At the r²SCAN+U level, Co2BaCs2O6 in C2/m, no. 12 shows a volume of 21.7 Å³ per atom.
At the r²SCAN+rVV10 level, PaHSI in R3m shows a volume of 23.5 Å³ per atom.
At the r2SCAN meta-GGA level, Hf5Fe4Pd in P4/mmm shows a volume of 16.1 Å³ per atom.
Experimentally, Mo10Na6O33 (P-1) has a volume of 13.54 Å³/atom (diffraction). According to r2SCAN meta-GGA, Mo10Na6O33 in P-1, no. 2 has a volume of 13.8 Å³ per atom.
At the r2SCAN meta-GGA level, MoW3Nb2 in Cmmm, no. 65 shows a volume of 16.4 Å³ per atom.
According to r2SCAN meta-GGA, Cu2Y3Si4 in C2/m, no. 12 has a volume of 18.7 Å³ per atom.
According to r2SCAN meta-GGA, Mg2La2Sb2N in I4/mmm, no. 139 has a volume of 24.2 Å³ per atom.
At the r2SCAN meta-GGA level, TcNaRb2F6 in I4/mmm, no. 139 shows a volume of 15.6 Å³ per atom.
According to r2SCAN meta-GGA, AuPtLa in C2/m, no. 12 has a volume of 22.9 Å³ per atom.
According to r2SCAN meta-GGA, Ga2PdRu in Fm-3m, no. 225 has a volume of 13.9 Å³ per atom.
At the r²SCAN+rVV10 level, Na3K5I8 in R-3m, no. 166 shows a volume of 39.0 Å³ per atom.
According to r2SCAN meta-GGA, PbZr4P6O24 in R-3, no. 148 has a volume of 14.9 Å³ per atom.